When AlGa2InSb4 in P-4m2, No. 115 ((1,1) superlattice) is calculated with r2SCAN+D3(BJ) (remark: doubtful: the gap is so narrow that the bands may be inverted), the electron band mass is 0.02 mₑ.

We ran PET-MAD-S 1.6 (machine-learned potential) on alpha-Cr and found that its cell volume per atom is 11 Å^3/atom. Experimentally, it has a volume of 11.99 Å³/atom (diffraction).

When HfKLaO6Ti in Pm, No. 6 ((1,1) superlattice) is calculated with DFT (PBEsol) (remark: doubtful), the electron band mass is 1.12 mₑ.

We ran DFT-LDA on O6Pb2RuZr in R3m, No. 160 and found that its net magnetic moment μ is 0.2 Bohr magnetons per atom.

We ran DFT (PBE) on cubic AlN in F-43m, No. 216 and found that its cell volume per atom is 11 Å^3/atom. In experiments on AlN (P63mc), the volume is 10.43 Å³/atom (diffraction).

We ran Stillinger-Weber (force field) on CdHgS2 in Pmc21, No. 26 ((1,1) superlattice) and found that its cell volume per atom is 25 Å^3/atom.

We ran vdW-DF-cx on a 2D sheet of Bi2MnTe4 (bilayer, 180° twist, Te on top of Te) and found that its electron affinity is 3.9 eV.

We ran PBE+D3(BJ) on a 2D sheet of SSeSi (2L, θ = 180°, Se atop Si) and found that its bilayer E_bind per unit area is 0.340 J m-2.

We ran r2SCAN meta-GGA on Zr6AlSn in Pm-3 and found that its calculated bandgap is 0.0 eV.

We ran DFT (PBE) on a sheet of HfSTe (remark: doubtful: the gap is so narrow that the bands may be crossed or inverted) and found that its calculated minimum direct band gap is 0.625 eV.

When GeS3SeSn in P3m1, No. 156 ((1,1) superlattice) is calculated with r2SCAN+D3(BJ) (remark: doubtful: it includes the strain energy of another functional's geometry), the E_f is -0.4 eV per atom.

When CaCdCl2H2O2 in P3m1, No. 156 ((1,1) superlattice) is calculated with DFT (PBE), the electron band mass is 0.47 mₑ.